First-principles data

DFT (r2SCAN) predicts that substitutional Co on the Ni site (CoNi) in cubic NiTe2 [Pa-3, #205] (site fraction 1/8) has a lattice constant a of 6.374 Å, a mean distance from the doped site to its 6 nearest neighbours of 2.582 Å and a change in volume per atom of -0.533 %.
PET-MAD-S 1.6 (machine-learned potential) gives substitutional Pb on the Bi site (PbBi) (site 2 of 2) in a sheet of Bi2ScSbTe6 (site fraction 1/4) a substitution energy of -0.32 eV.
PBE+D3(BJ) predicts that rhombohedral ZnCuAsBr [R3m, #160] has a volume of 22.5 Å³ per atom.
PET-OMAD-S (machine-learned potential) gives CuAu-ordered Ga2AsP a shear modulus (Hill average) of 41.10 GPa, a Young's modulus (Hill average) of 103.5 GPa, a highest zone-centre vibration of the computed cell of 339.6 cm⁻¹, an energy of mixing from GaAs and GaP in the F-43m structure of 6.130 meV/atom, a Poisson's ratio (Hill average) of 0.259 and a longitudinal speed of sound in a polycrystal of 5.148 km/s.
DFT-PBEsol gives the (001) alpha-SrSi2 surface (t_film = 4.9 Å) a mean distance to the nearest neighbour of 2.602 Å, a distance between the film's outermost nuclei of 3.495 Å and a shortest distance between two atoms of 2.323 Å.
PBE+D3 gives the (110) tetragonal CdMgSe2 surface [I-42d, #122] (t_film = 8.5 Å) (remark: doubtful: it includes the strain energy of another functional's geometry) a surface energy of 0.53 J/m².
MACE-MPA-0 (machine-learned potential) gives a sheet of SnCuO2 [Cm] (2 layers) (remark: doubtful: it includes the strain energy of another functional's geometry) a cleavage energy of 0.27 J/m².
DFT-PBEsol gives the (110) cubic NiTaSi surface [F-43m, #216] (t_film = 9.9 Å) a work function of 4.81 eV.
DFT-PBEsol predicts that a two-dimensional structure of Zr3Te4S2 has a mean distance to the nearest neighbour of 2.685 Å, a height between the outermost atoms of 3.687 Å, a lattice constant a of 6.592 Å, a lattice constant b of 11.38 Å, a mean distance from Te to its 3 nearest neighbours of 2.890 Å and a mean distance from S to its 3 nearest neighbours of 2.528 Å.
DFT-PBE predicts that Ti2C [Fd-3m] has a density of states within about 0.4 eV of the Fermi level of 0.542 states/eV per atom.
DFT-PBE gives the (010) monoclinic AlGaIn2As4 surface [Cm, #8] (t_film = 10.5 Å) an ionization energy of 4.99 eV.
DFT (r2SCAN) gives substitutional Si on the Ga site (SiGa) (6-fold site) in monoclinic AlGaO3 [Cm, #8] (site fraction 1/6) a theoretical widest gap near the Fermi level of 3.717 eV and a theoretical gap between filled and empty levels of 0.000 eV. As measured, AlGaO3 (alloy, R-3c) has a band gap of 6.45 eV (film, XPS energy-loss onset).
MACE-MPA-0 (machine-learned potential) predicts that a neutral O monovacancy (VO) (4-fold site) in orthorhombic SnSiO4 [Cmmm, #65] (24-atom supercell, referenced to the pure elements) has a formation energy of 3.63 eV.
AM05 gives Au substituting for Ni in Y2PdNiBi2 [R3m] (1 in 4) (remark: doubtful: it includes the strain energy of another functional's geometry) a substitution energy of 0.09 eV.
DFT (LDA) predicts that the (100) γ-P3N5 surface [Imm2, #44] (t_film = 3.9 Å) has a work function of 5.34 eV.
DFT-PBEsol gives Ba4Ge2Se4Te3S [Pm] a formation energy of -1.27 eV per atom.